DFT results

According to LDA, Sc3TiSn2N2 in P3m1 (-1.6% biaxial strain in the (0001) plane) has a DOS near EF (about ±0.2 eV) of 0.386 states/eV per atom.
According to PBEsol, Cu3Au-type Pt₃In (+0.8% uniaxial strain along [110]) has a DOS near EF (about ±0.2 eV) of 0.747 states/eV per atom, a Fermi velocity averaged over the Fermi surface of 3.964 10⁵ m/s, a strain energy Es of 0.671 meV per atom and a longitudinal stress in uniaxial tension (+) or compression (−) of 1.633 GPa.
At the LDA level, Pt2B in Pnnm (at 8 GPa) shows a DOS near EF (about ±0.2 eV) of 0.246 states/eV per atom.
At the vdW-DF-cx level, Y₄CdAuZn₂ intermetallic in Pmm2, orthorhombic (+1.5% biaxial strain in the (100) plane) shows a DOS near EF (about ±0.2 eV) of 0.906 states/eV per atom.
At the WC level, SrMgAl3 in I-4m2 shows a DOS near EF (about ±0.2 eV) of 0.270 states/eV per atom.
According to AM05, Cr₈Ir intermetallic in I4/mmm, tetragonal has a DOS near EF (about ±0.2 eV) of 1.056 states/eV per atom.
At the rMS-RPBEl level, Ga2AlN2Sb in Imm2 shows a DOS near EF (about ±0.2 eV) of 0.197 states/eV per atom.
According to LAK, Li₂CuIn intermetallic in F4̄3m, cubic has a DOS near EF (about ±0.2 eV) of 0.302 states/eV per atom and a Fermi velocity averaged over the Fermi surface of 10.70 10⁵ m/s.
According to r2SCAN, Cs2Lu2Bi2S in I4/mmm has a DOS near EF (about ±0.2 eV) of 0.242 states/eV per atom.
According to vdW-DF, Ti₄IrCo intermetallic in P4/mmm, tetragonal (+1.2% shear strain between [100] and [001]) has a DOS near EF (about ±0.2 eV) of 0.607 states/eV per atom and a spin polarisation in the vicinity of the Fermi level of 3.81 %.
At the vdW-DF-C09 level, α-ditantalum carbide shows a DOS near EF (about ±0.2 eV) of 0.245 states/eV per atom.
According to BEEF-vdW, Al₅Pt₄Mn intermetallic in P4/mmm, tetragonal has a DOS near EF (about ±0.2 eV) of 0.477 states/eV per atom, a spin polarisation in the vicinity of the Fermi level of -8.12 % and a highest spin moment of any atom of 2.109 μ_B.
According to PBEsol, titanium tantalum thallium carbide (Ti₃TaTl₂C₂) in P3m1, trigonal (at 1.5 GPa) has a DOS near EF (about ±0.2 eV) of 0.370 states/eV per atom.
At the WC level, gallium cobalt fluoride (GaCoF₆) in R3̄, rhombohedral (remark: doubtful: the average over energy may be far from the value at the Fermi level itself, and can even change the other way) shows a DOS near EF (about ±0.2 eV) of 0.723 states/eV per atom.
According to HSE06, Sc₂AsTe in R3̄m, rhombohedral has a DOS near EF (about ±0.2 eV) of 0.374 states/eV per atom and a Fermi velocity averaged over the Fermi surface of 5.752 10⁵ m/s.
At the PBEsol level, strontium platinum cobalt silicide (Sr₂PtCoSi₂) in P4̄m2, tetragonal shows a DOS near EF (about ±0.2 eV) of 0.498 states/eV per atom, an arithmetic mean of the Voigt and Reuss shear moduli of 29.13 GPa, an E_VRH of 68.52 GPa, an elastic stiffness coefficient c11 of 109.3 GPa, an elastic stiffness coefficient c12 of 28.40 GPa and an elastic stiffness coefficient c13 of 21.15 GPa.
According to PBEsol, face-centered cubic nickel (+1.5% uniaxial strain along [111]) has a DOS near EF (about ±0.2 eV) of 1.696 states/eV per atom, a Fermi velocity averaged over the Fermi surface of 2.777 10⁵ m/s, a spin polarisation in the vicinity of the Fermi level of -80.08 %, a highest spin moment of any atom of 0.610 μ_B, a strain energy Es of 2.405 meV per atom and a longitudinal stress in uniaxial tension (+) or compression (−) of 5.128 GPa. In the lab, unstrained Ni (Fm-3m) shows an ordered moment of 0.62 μB (for Ni, neutron scattering).
At the BEEF-vdW level, BiTe (bismuth monotelluride) in Fm3̄m, cubic shows a DOS near EF (about ±0.2 eV) of 0.871 states/eV per atom, an arithmetic mean of the Voigt and Reuss shear moduli of 8.69 GPa, an E_VRH of 24.40 GPa, an elastic stiffness coefficient c11 of 95.33 GPa, an elastic stiffness coefficient c12 of 16.14 GPa and an elastic stiffness coefficient c44 of 0.68 GPa.
According to rev-vdW-DF2, CuO₂ (copper dioxide) in R3̄m, rhombohedral has a DOS near EF (about ±0.2 eV) of 0.927 states/eV per atom and a Fermi velocity averaged over the Fermi surface of 2.198 10⁵ m/s.
According to LAK, AlGeSb in P3̄m1, trigonal has a DOS near EF (about ±0.2 eV) of 0.055 states/eV per atom.
At the r2SCAN level, MoNi₂Cu intermetallic in I4/mmm, tetragonal (on the lattice of MoPd2Cu) shows a DOS near EF (about ±0.2 eV) of 0.878 states/eV per atom, a Fermi velocity averaged over the Fermi surface of 2.137 10⁵ m/s, a spin polarisation in the vicinity of the Fermi level of 43.50 % and a highest spin moment of any atom of 0.628 μ_B.
At the PBEsol level, NiAs-type NbS in P63/mmc (at 5 GPa) shows a DOS near EF (about ±0.2 eV) of 0.644 states/eV per atom and a Fermi velocity averaged over the Fermi surface of 5.323 10⁵ m/s.
At the r2SCAN+SOC level, copper selenide (Cu₃Se₂) in R32, rhombohedral (at 4 GPa) shows a DOS near EF (about ±0.2 eV) of 0.808 states/eV per atom.
According to PBEsol+SOC, Fe₃Zn intermetallic in I4/mmm, tetragonal has a DOS near EF (about ±0.2 eV) of 0.715 states/eV per atom, a highest spin moment of any atom of 2.366 μ_B, a maximum absolute site-resolved orbital moment m_orb of 0.070 μ_B and a total-energy difference E − E_Fm3̄m of -15.93 meV per atom.